Computed values

crystal & space group & theory & volume [Å³/atom] & observed \\
\hline
rhombohedral BaCdAsI & R-3m, No. 166 & r²SCAN+rVV10 & 35.0 & - \\
hexagonal Y$_6$SnSb$_2$ & P-62m, No. 189 & r²SCAN+rVV10 & 28.5 & - \\
trigonal ordered Cs$_{1.5}$Rb$_{0.5}$OsO$_4$ & P-3m1, No. 164 & r2SCAN & 22.4 & - \\
cubic MgFe$_4$P$_{12}$ & Im-3, No. 204 & r2SCAN & 13.7 & - \\
orthorhombic IrGa$_2$Sn & Cmcm, No. 63 & r2SCAN & 17.7 & - \\
trigonal ordered W$_{0.25}$Mo$_{0.75}$TeSe & P3m1, No. 156 & r²SCAN+rVV10 & 23.0 & - \\
CsBaFe2Cl8 & C2/m & r²SCAN+U+rVV10 & 31.3 & - \\
NaCuP2O7 & Cc & r2SCAN & 13.4 & - \\
monoclinic RbCuCrTe$_2$S & P2$_1$/m, No. 11 & r²SCAN+rVV10 & 25.7 & - \\
Sc2NiCu & P4/mmm & r2SCAN & 16.2 & - \\
tetragonal TaIr & P4/mmm, No. 123 & r2SCAN & 15.8 & TaIr (Pmma): volume = 15.47 Å³/atom (diffraction) \\
orthorhombic Cu$_3$TiO$_4$ & Pnnm, No. 58 & r²SCAN+U & 11.7 & - \\
rhombohedral SrYBi$_2$ & R-3m, No. 166 & r²SCAN+rVV10 & 34.8 & - \\
Y6As2PS3 & C2/m & r2SCAN & 22.7 & - \\
cubic Y$_4$RuCd & F-43m, No. 216 & r2SCAN & 26.3 & - \\
Ca2NbVO6 & P-1 & r²SCAN+U & 11.7 & - \\